[GW (G₀W₀@PBE)] HfPtS2Se2 [Pm], +4.5% shear strain between [010] and [100]: calculated direct gap Eg,dir = 1.348 eV
[DFT (LDA)] CsRbMgSe2 [P-4m2]: elastic stiffness coefficient c13 = 19.12 GPa, elastic stiffness coefficient c33 = 45.80 GPa, elastic stiffness coefficient c44 = 10.98 GPa, ν_VRH = 0.326, polycrystalline longitudinal sound velocity = 3.237 km s⁻¹, polycrystalline transverse sound velocity = 1.643 km s⁻¹
[AM05] InGaAl2Sb4 [No. 115]: directional harmonic mean hole mass ⟨1/mh*⟩⁻¹ = 0.086 m_0
[r²SCAN0] MnBi2Te4 [R-3m]: net magnetic moment μ = 0.71 μB per atom
[DFT (PBE)] Cd2Zn2S3Te [No. 156] (remark: without LO-TO splitting): highest optical phonon frequency at Γ = 312 cm⁻¹
[vdW-DF] CaSrSn2Se6 [No. 123]: density of electronic states g(E) within roughly 0.2 eV on either side of the Fermi level = 0.495 states/eV per atom
[DFT (PBEsol)] Ti2TaNbCo8 [No. 160], at 7.5 GPa: length of lattice vector a = 4.631 Å, cell length c = 22.68 Å, calculated density = 9.949 g/cc, average nearest-neighbor distance = 2.419 Å, shortest Co–neighbor distance in the first coordination shell = 2.297 Å, longest Co–neighbour distance in the first coordination sphere = 2.789 Å
[rev-vdW-DF2] 2H-WTe2: bulk modulus B = 40 GPa
[DFT (r2SCAN)] tetragonal perovskite SrRuO3 [No. 140], +0.5% biaxial strain in the (110) plane: length of lattice vector a = 5.530 Å, cell length c = 8.027 Å, calculated density = 6.404 g/cc, average nearest-neighbor distance = 2.106 Å, shortest Ru–neighbor distance in the first coordination shell = 1.979 Å, longest Ru–neighbour distance in the first coordination sphere = 2.007 Å [experimental value: unstrained SrRuO3 (orthorhombic, Pnma): density = 6.484 g/cm³]
[MACE-MPA-0 (machine-learned potential)] W2SeO9 [No. 65] (remark: without LO-TO splitting): highest optical phonon frequency at Γ = 884 cm⁻¹
[rev-vdW-DF2] K3BaSe2I [P4/mmm]: Voigt–Reuss–Hill shear modulus = 9.92 GPa, VRH Young's modulus = 25.28 GPa, elastic stiffness coefficient c11 = 46.20 GPa, elastic stiffness coefficient c12 = 6.64 GPa, elastic stiffness coefficient c13 = 3.01 GPa
[GFN1-xTB (tight binding)] ordered W0.75Mo0.25Se2 [No. 25], -1.5% biaxial strain in the (010) plane (remark: doubtful: it relaxed to a cell whose proportions differ from the given one's by over 8%): volume = 18.5 Å^3/atom
[DFT (PBEsol)] Zn5S2Se2Te [No. 107]: calculated density = 5.753 g/cc, average nearest-neighbor distance = 2.421 Å, length of lattice vector a = 3.566 Å, cell length c = 30.72 Å, mean first-shell distance at the Zn site = 2.701 Å
[PET-OMat-S (machine-learned potential)] Fe2Co3Pt3 [No. 99], +1% uniaxial strain along [100]: ΔE vs. the undeformed cell = 0.607 meV per atom, uniaxial stress (tension positive) = 1.473 GPa
[CHGNet 0.3.0+D3(BJ) (machine-learned potential)] BaH2 [Pnma], -1.2% uniaxial strain along [100]: volume = 17.7 Å^3/atom [experimental value: unstrained BaH2 (Pnma): volume = 18.54 Å³/atom (diffraction)]
[DFT (PBE)] BaCaOSe [P4/mmm], at 1.5 GPa: calculated E_gap = 1.47 eV